Simulation summary

According to HSE06, ZrTi2N3I3 (Pmmn) has a calculated least direct gap of 1.06 eV. According to HSE06, Ca2VN3 (Cmcm) has a calculated least direct gap of 1.05 eV. According to HSE06, RbVCl3 (P6_3/mmc) has a calculated least direct gap of 4.43 eV. At the HSE06 level, LuTaO4 (I41/amd) shows a calculated least direct gap of 5.91 eV. According to r2SCAN+rVV10, GaGeAsSe (P-3m1) has a calculated least direct gap of 0.76 eV. According to r2SCAN+rVV10, Cs3Ru2Cl9 (R3m) has a calculated least direct gap of 0.69 eV. According to r2SCANh, Zn2SiS4 (I-42m) has a calculated least direct gap of 4.41 eV, a density of 3.29 g/cm³ and an energy above competing phases of 6 meV/atom. At the HSE06 level, Cs2SiTe3 (C2/m) shows a calculated least direct gap of 1.95 eV. At the HSE06 level, CoScN2 (R-3m) shows a calculated least direct gap of 1.70 eV. According to HSE06, Li2CdHfS4 (Pmn2_1) has a calculated least direct gap of 3.95 eV. According to HSE06+D3, KY2BiS6 (Cm) has a calculated least direct gap of 2.95 eV, a density of 4.01 g/cm³ and an energy above competing phases of 108 meV/atom. According to HSE06, chalcopyrite LiInSe2 (I-42d) has a calculated least direct gap of 2.58 eV, a density of 4.41 g/cm³ and an energy above competing phases of -83 meV/atom. When LiInSe2 (Pna21) is measured, the band gap is 2.83 eV (298 K). When LiInSe2 (orthorhombic, Pna21) is measured, the density is 4.47 g/cm³. According to r2SCAN+U, NaMoO3 (P-1) has a calculated least direct gap of 1.56 eV. At the PBEsol level, BaGa2GeSe6 (P1) shows a calculated least direct gap of 1.42 eV. In the lab, BaGa2GeSe6 (alloy, R3) shows a band gap of 2.22 eV. According to HSE06, KTaO3 (R-3) has a calculated least direct gap of 6.33 eV. Experimentally, KTaO3 (Pm-3m) has a smallest direct gap of 4.15 eV (295 K, spectroscopic ellipsometry). According to HSE06, rhombohedral BiAlO3 has a calculated least direct gap of 4.11 eV.